1. NiBaO2 in P6/mmm: r2SCAN+U V/N 15.5 Å³/atom [experiment: NiBaO2 (Cmcm): volume = 15.66 Å³/atom (diffraction)]
2. SrCu<sub>2</sub>Si<sub>2</sub> in I4/mmm: r²SCAN density ρ 5.22 g cm⁻³, energy above the lowest-energy combination of other phases 16 meV per atom, E<sub>coh</sub> 4.16 eV atom⁻¹, density of states at the Fermi energy 0.31 per eV per atom
3. MnAlSi in P4/mmm: r2SCAN+rVV10, without spin-orbit coupling, averaged at 300 K, over all directions average hole effective mass 1.50 m_e
4. FeZrTe in F-43m: HSEsol magnetic moment 0.00 μB per atom
5. LiTi<sub>3</sub>Pt<sub>2</sub>O in Fd-3m: r²SCAN Fermi velocity (RMS average) 1.72 10⁵ m/s, ω<sub>p</sub>,a 2.12 eV, b-axis plasma frequency 2.12 eV, c-axis plasma energy ħω_p 2.12 eV
6. InTaS<sub>2</sub> in P-6m2: r²SCAN computed energy band gap 0.00 eV
7. Zr4O7(O2) in P1: r²SCAN ΔH<sub>f</sub> -3.34 eV atom⁻¹
8. Cs<sub>4</sub>MgBi<sub>2</sub> (211) in I4/mcm: r²SCAN electron work function 1.38 eV
9. Ta<sub>9</sub>Ir<sub>8</sub>AuGa<sub>2</sub>Ge<sub>7</sub> in P3m1: Boltzmann equation in r2SCAN lattice thermal conductivity anisotropy ratio κ<sub>max</sub>/κ<sub>min</sub> at 300 K (BTE, r2SCAN) 1.43, r2SCAN BTE phonon thermal conductivity κ<sub>ph</sub> in the direction of poorest heat conduction at 300 K 16.62 W/m-K, average frequency-normalised phonon linewidth at 300 K (Boltzmann transport, r2SCAN) 0.20 %, directionally averaged lattice contribution to the thermal conductivity at 300 K (DFT, r2SCAN) 21.3 W/m-K
10. D022 VPt3 in I4/mmm: r²SCAN max. atomic moment 1.37 μ_B, magnetisation μ<sub>0M</sub> 0.00 T, magnitude of the spin polarization at the Fermi level 0.00 %, energy change from FM to the most stable non-FM ordering -21.1 meV per magnetic atom [experiment: saturation moment per atom = 0.025 μB (4.2 K, high-field magnetization to 150 kOe); VPt3 (phase not stated): ordered moment = 1 μB (for V, 1.7 K, atomically ordered)]
11. HgAl<sub>2</sub>SnP<sub>4</sub> (211) in I-4: r²SCAN γ<sub>surf</sub> 0.79 J/m²
12. ZnSc8Hf4Zr2N15 in I4/m: r²SCAN compression modulus 235 GPa
13. FeAl<sub>3</sub> in P4<sub>2</sub>/mnm: r²SCAN computed smallest valence-to-conduction band separation at the same k-point 0.88 eV
14. BaOsIrP2 in I-4m2: r²SCAN density ρ 9.58 g cm⁻³, energy above the lowest-energy combination of other phases -26 meV per atom, E<sub>coh</sub> 5.75 eV atom⁻¹, density of states at the Fermi energy 0.34 per eV per atom
15. LaB in R-3m: r2SCAN+rVV10 density ρ 6.24 g cm⁻³, E<sub>coh</sub> 5.55 eV atom⁻¹, density of states at the Fermi energy 0.629 per eV per atom
16. orthorhombic NiGe: r²SCAN phonon-limited electrical resistivity at 300 K in the lowest-resistivity direction 9.76 micro-ohm cm
17. PaNiSn in F-43m: r²SCAN computed energy band gap 0.00 eV
18. RuP4 in C2/c, (10-2) surface: r²SCAN γ<sub>surf</sub> 1.25 J/m²
19. La<sub>2</sub>Te<sub>5</sub> in Cmcm: r2SCAN+rVV10 compression modulus 47 GPa
20. Ag<sub>2</sub>Rh<sub>4</sub>Ir<sub>6</sub>Sb<sub>8</sub>Te<sub>7</sub>Se<sub>9</sub> in P3: r2SCAN+rVV10 magnetic moment 0.00 μB per atom
21. BiSn<sub>4</sub>PTe<sub>4</sub> in I4/m: r²SCAN modulus of rigidity (G) 28 GPa, Young's modulus 70 GPa
22. In2GaAlSiTe4 in P1: HSE computed energy band gap 1.95 eV
23. MgGaAl2 in P4/mmm, (111) surface: r2SCAN+rVV10 electron work function 3.95 eV
24. AlB2-type CaSi<sub>2</sub> (11-21): r²SCAN (remark: perhaps lowered by a distortion) γ<sub>surf</sub> 0.47 J/m²
25. Mg<sub>4</sub>Ni<sub>4</sub>GeSb<sub>3</sub> in P-43m: r2SCAN+rVV10 modulus of rigidity (G) 49 GPa, Young's modulus 125 GPa
26. SnGe<sub>2</sub>Te<sub>3</sub> in P3m1: r2SCAN+rVV10 compression modulus 27 GPa
27. Ag<sub>2</sub>InGaTe<sub>4</sub> in I-4, temperature: 300: Boltzmann equation in PET-MAD, on a structure that the potential relaxed and DFT didn't relative coherence contribution to the lattice thermal conductivity at 300 K (BTE, machine-learned potential) 3.86 %, MLIP-BTE ratio of four-phonon to total scattering for heat-conducting modes at T = 300 K 23.2 %, phonon MFP at 50% of cumulative κ<sub>L</sub> at 300 K from the Boltzmann transport equation with an MLIP 129.5 nm, MLIP lattice thermal conductivity in the a direction at 300 K from the phonon BTE 1.99 W/m-K, lattice thermal conductivity along the b axis at 300 K from the Boltzmann transport equation with a machine-learning potential 1.99 W/m-K, κ<sub>L</sub>,c(300 K) from MLIP + phonon BTE 1.94 W/m-K
28. As2SeS2 in P21/c: HSE computed energy band gap 1.79 eV [experiment: As2SeS2 (amorphous): optical gap = 1.79 eV (298 K, photon energy where absorption coefficient is about 8 cm-1, optical transmission)]
29. ordered Hf<sub>0.5</sub>Ti<sub>0.5</sub>O<sub>2</sub> in Pbcn: r²SCAN density ρ 7.10 g cm⁻³, energy above the lowest-energy combination of other phases 51 meV per atom, E<sub>coh</sub> 7.25 eV atom⁻¹
30. Ti<sub>2</sub>Al<sub>4</sub>C<sub>5</sub> in R-3m: r²SCAN ΔH<sub>f</sub> -0.42 eV atom⁻¹
31. CsKIn<sub>2</sub>Sb<sub>8</sub> in C2: r2SCAN+rVV10 κ<sub>L</sub> along the highest-κ direction at 300 K (r2SCAN, BTE) 1.23 W/m-K
32. AgCrVO3F3 in Pnma: r2SCAN+U density ρ 4.63 g cm⁻³